DFT results

At the PET-MAD-S 1.6 (machine-learned potential) level, ScInAlN3 [P3m1] shows a ΔH_f of -1.12 eV atom⁻¹.
At the DFT-PBEsol level, HfTi2BaO6 [P4/mmm] shows a ΔH_f of -2.86 eV atom⁻¹.
At the PET-MAD-S 1.6 (machine-learned potential) level, Ga2NSb [Cm] shows a mean atomic volume of 18.6 Å3/atom.
At the PET-MAD-S 1.6 (machine-learned potential) level, LiInTe2 [P3m1] (+1.5% biaxial strain in the (0001) plane) (remark: without LO-TO splitting) shows a highest Γ-point phonon frequency of 358 cm-1.
At the MACE-MPA-0 (machine-learned potential) level, CuGdSrO4 [I4mm] shows a minimum optical phonon frequency ω_min at the Γ point (imaginary modes negative) of 31.04 cm-1.
At the DFT-PBE level, Ti2ZrN3 [Immm] (-2% biaxial strain in the (001) plane) shows a mean atomic volume of 10.2 Å3/atom.
According to PBE+U, Pd2Gd3SiAs2 [Cmcm] has a net spin moment of 2.69 Bohr magnetons per atom.
According to DFT-r2SCAN, Al2CuNi3 [P-6m2] has a ΔH_f of -0.39 eV atom⁻¹.
According to DFT-PBE, Ti2ZrSr3O9 [P4/mmm] (-1.5% biaxial strain in the (001) plane) has an energy relative to the unstrained structure of 7.059 meV per atom and a mean biaxial stress (tension positive) of -5.671 GPa.
According to DFT-PBEsol, HfTiW2O10 [Pmm2] has a mean atomic volume of 12.4 Å3/atom.
At the DFT-PBE level, Ta4ZrC5 [C2/m] shows a unit-cell parameter a of 10.60 Å, a b-axis length of 3.194 Å, a c of 7.830 Å, a mass per unit volume of 12.60 g/cc, an average nearest-neighbor distance ⟨d_NN⟩ of 2.235 Å and a β angle of the conventional unit cell of 119.5 °.
At the DFT-PBE level, ordered KCl0.2Br0.8 [I4/mmm] shows a mean atomic volume of 36.8 Å3/atom.
According to DFT-PBEsol, AuAg3In [R3m] (-0.75% biaxial strain in the (0001) plane) has a mean atomic volume of 17.8 Å3/atom.
According to DFT-PBEsol, Ti2CN [Pmmn] (-0.8% uniaxial strain along [100]) has a mean atomic volume of 9.6 Å3/atom.
According to PBE+U, MnNb2O7 [Cm] has a largest atomic spin magnetic moment of 3.290 μB.
According to DFT-PBEsol, ordered SnSi1.5Ge1.5C [R3m] (-1.2% biaxial strain in the (0001) plane) has a (0001) out-of-plane strain of 0.686 %.
According to DFT-PBEsol, a 2D form of zirconium disulphide (ZrS2) (+4.8% uniaxial strain in its plane, at right angles to a shortest lattice vector) has an energy relative to the unstrained structure of 19.29 meV per atom and an in-plane uniaxial stress (+ tensile, − compressive) of 3.335 N/m.
According to DFT-PBEsol, Sr2SbTaO6 [P4/mmm] (remark: doubtful: it includes the strain energy of another functional's geometry) has a ΔH_f of -2.55 eV atom⁻¹.
According to optB88-vdW, zinc-blende indium monophosphide [F-43m] has a mean atomic volume of 26.7 Å3/atom. As measured, it has a volume of 25.03 Å³/atom (diffraction).
According to PBE0@PBE, ordered Hg0.125Zn0.875Te [Pm] (+1.5% biaxial strain in the (010) plane) has a calculated VBM–CBM gap of 2.16 eV.
At the DFT-HSE06 level, CeGdCuO4 [Cmcm] shows a net spin moment of 1.08 Bohr magnetons per atom.
At the WC level, FeCuP [P-62m] shows a net spin moment of 0.62 Bohr magnetons per atom.
According to PET-MAD-S 1.6 (machine-learned potential), Ca3F2Br4 [I4/mmm] has a stiffness matrix element C44 of 1.09 GPa.
At the SevenNet-l3i5 (machine-learned potential) level, SrTl [Pm-3m] shows a bulk modulus B_0 of 26 GPa.